Computed values

Task: estimate the r2SCAN result for dihafnium nitride (space group I4_1/amd, no. 141).
Answer: calculated density 13.21 g/cm³, formation energy with respect to competing phases 40 meV/atom, E_coh 7.16 eV per atom and DOS at EF 0.43 per eV per atom

Task: estimate the r2SCAN result for the (10-10) surface of SrBiAlTiO6 (space group R3).
Answer: specific surface energy 1.27 J/m^2

Q: What does r2SCAN give for monoclinic WO3 (space group P21/c)?
A: The ε(0) is 86.7.
As measured, WO3 (P21/c) has a static permittivity of 300.

Q: What does r2SCAN give for the scandium rhenium carbide ScReC2 (space group R3m, no. 160)?
A: The formation enthalpy is -0.39 eV per atom.

Q: What does r2SCAN, against HSE06's band edges give for F vacancy in tetragonal LaOF (space group P4/nmm)?
A: The donor transition level below the conduction band minimum is 2.12 eV, the acceptor ionization energy is 5.28 eV and the distance of the deepest charge transition level from the closer band edge is 2.12 eV.

Q: What does r2SCAN give for the (116) facet of V2Re intermetallic (space group I4/mmm, no. 139)?
A: The specific surface energy is 3.60 J/m^2.

Task: estimate the HSE06 result for hexagonal diamond silicon.
Answer: theoretical band gap 0.97 eV
In experiments on it, the band gap is 1.2 eV (4-layer polytype, optical transmission).

Q: What does r2SCAN give for the silver cadmium arsenide AgCd2As6 (space group I2_12_12_1, no. 24)?
A: The formation enthalpy is -0.02 eV per atom.

Q: What does r2SCAN give for LiBaLaWO6 (space group R3)?
A: The calculated density is 7.19 g/cm³, the formation energy with respect to competing phases is 26 meV/atom and the E_coh is 6.23 eV per atom.

Q: What does the study of doping limits (r2SCAN, against HSE06's band edges) give for InGaO3 (space group R-3)?
A: The depth of the n-type pinning level below the bottom of the conduction band is -1.11 eV and the VBM-referenced Fermi energy at the hole-doping limit is 1.36 eV.

Task: estimate the r2SCAN result for V8Sn2GdSbO28 (space group P-1, no. 2).
Answer: calculated density 3.27 g/cm³, formation energy with respect to competing phases 13 meV/atom and E_coh 5.65 eV per atom

Task: estimate the HSE06 result for ZnV2O6 (space group C2/m).
Answer: volume per atom 13.0 Å^3/atom
Experimentally, ZnV2O6 (C2) has a volume of 11.07 Å³/atom (diffraction).